Formula & Symmetry & Case & Functional & Remark & Result & lab value \\
\hline
AlBP2 & P-3m1 & lattice fixed to that of AlBAs2 & GGA-PBEsol & - & calculated band gap 0.00 eV & - \\
ordered Mg0.75Zn0.25O & P2/m & - & SevenNet-0 (machine-learned potential) & - & cell volume per atom 9.8 Å³/atom & - \\
HfTa & R-3m & - & r2SCAN+rVV10 & doubtful: it includes the strain energy of another functional's geometry & enthalpy of formation 0.22 eV atom⁻¹ & - \\
ordered ReS1.5Se0.5 & - & two-dimensional structure & WC & - & density of states within about 0.2 eV of the Fermi energy 0.281 states/eV per atom & - \\
Te & C2/m & - & r²SCAN & doubtful: it includes the strain energy of another functional's geometry & ΔE relative to P3221 56.52 meV atom⁻¹ & - \\
Hf5CN4 & R-3m & +0.75% strain applied along the [1-100] axis & GGA-PBE & - & cell volume per atom 11.9 Å³/atom & - \\
Ba2ZnAsBi & Ima2 & +0.8% strain applied along the [100] axis & GGA-PBE & - & elastic strain energy 0.358 meV atom⁻¹; σ (uniaxial, tension positive) 0.448 GPa & - \\
NbVN2 & P3m1 & - & GGA-PBEsol & - & cell volume per atom 11.6 Å³/atom & - \\
ZrSiO4 & F-43m & biaxially strained by -1.5% in the (110) plane & GGA-PBEsol & - & crystal density 2.196 g/cc; avg. NN distance r_NN 1.673 Å; shortest center-to-vertex distance in the Zr coordination polyhedron 1.927 Å; distance from zirconium to the furthest atom in its first coordination sphere 1.945 Å; strain component in the direction normal to (110) 2.002 % & unstrained ZrSiO4 (zircon, I41/amd): density 4.6 g/cm³ (pycnometry) \\
AgAlO2 & R3m & - & RPBE+D3+SOC & - & calculated smallest direct gap 1.602 eV & - \\
cubic In2O3 & - & - & GGA-PBE & - & calculated band gap 0.93 eV & band gap 2.7 eV (300 K, indirect) \\
Na2Co5Si4O14 & P-1 & - & PBE+U & - & cell parameter a 5.583 Å; length of lattice vector b 7.738 Å; c 8.220 Å & - \\
AlP2N3 & C2/m & - & rev-vdW-DF2 & - & cell volume per atom 12.2 Å³/atom & - \\
TaW2 & Fmmm & -2% strain applied along the [100] axis & SevenNet-l3i5 (machine-learned potential) & - & elastic strain energy 3.979 meV atom⁻¹; σ (uniaxial, tension positive) -3.753 GPa & - \\
ordered WS1.5Se0.5 & Pmm2 & - & r2SCAN+rVV10 & doubtful: it includes the strain energy of another functional's geometry & enthalpy of formation -0.87 eV atom⁻¹ & - \\
Mo3ReS4Se4 & P3m1 & -2.25% biaxial strain in the (0001) plane & vdW-DF2 & - & density of states within about 0.4 eV of the Fermi energy 0.251 states/eV per atom; spin polarization near the Fermi level 7.41 %; maximum site-projected spin moment 0.183 Bohr magnetons & - \\
Ba2AgO6I & Fm-3m & at 3 GPa & GGA-PBEsol & - & cell parameter a 8.343 Å; crystal density 6.925 g/cc; avg. NN distance r_NN 2.153 Å; shortest center-to-vertex distance in the Ba coordination polyhedron 2.955 Å; distance from barium to the furthest atom in its first coordination sphere 2.955 Å; relative volume variation -2.651 % & - \\
Sn3Se5S & - & sheet & GGA-PBE & - & m_e* 0.34 m_e & - \\
In6Se5S & - & two-dimensional structure & HSE06@PBE & - & calculated band gap 2.24 eV & - \\
cubic Li3Bi & - & biaxially strained by -1.2% in the (001) plane & GW (G₀W₀@PBE) & - & calculated band gap 0.89 eV & unstrained Li3Bi (Fm-3m): band gap 0.7 eV (thermal gap) \\
NaZn2 & P6/mmm & pressurized to 8 GPa & PW91 & doubtful & average Fermi velocity 9.878 10⁵ m/s & - \\
Na3NbO8 & I-42m & biaxially strained by +1% in the (001) plane & PET-OMAD-S (machine-learned potential) & - & cell volume per atom 12.5 Å³/atom & - \\
HfZr3O8 & Pm & - & GGA-PBEsol & - & cell parameter a 5.385 Å; length of lattice vector b 3.416 Å; c 7.634 Å; crystal density 6.861 g/cc; avg. NN distance r_NN 2.084 Å; β (conventional cell) 90.23 deg & - \\
1T-TiSe2 & P-3m1 & at 1 GPa & DFT-LDA & - & density of states within about 0.2 eV of the Fermi energy 0.327 states/eV per atom; average Fermi velocity 4.623 10⁵ m/s & - \\
CdZn2O3 & P3m1 & biaxially strained by +1% in the (0001) plane & GGA-PBE & - & strain component in the direction normal to (0001) -0.914 % & - \\
Li2ErIn & Fm-3m & - & GGA-PBE & doubtful & density of states within about 0.2 eV of the Fermi energy 1.634 states/eV per atom; average Fermi velocity 1.133 10⁵ m/s & - \\
Pb2HfNbO6 & P4/mmm & biaxially strained by -0.75% in the (001) plane & optB88-vdW & doubtful & elastic strain energy 1.629 meV atom⁻¹ & - \\
NbMoS2Se2 & P-6m2 & - & GFN1-xTB (tight binding) & - & calculated band gap 0.00 eV & - \\
BP & P-6m2 & +2% biaxial strain in the (0001) plane, other dimensions held & rev-vdW-DF2 & doubtful & hole conductivity effective mass (directional harmonic mean) 0.364 m_e; elastic strain energy 19.26 meV atom⁻¹ & - \\
Li2MnPtO4 & P2/c & - & r²SCAN & - & calculated band gap on the k-point mesh, which may exceed the true gap (0 if below 0.1 eV) 1.14 eV & - \\
cubic PbHfO3 & - & - & GGA-PBE & - & cell volume per atom 14.2 Å³/atom & PbHfO3 (Pbam): volume 14.10 Å³/atom (100 K, diffraction) \\
BiSbTe3 & - & two-dimensional structure, strained -3% along both in-plane axes & PBE+D3(BJ) & - & VBM depth below vacuum 4.78 eV & - \\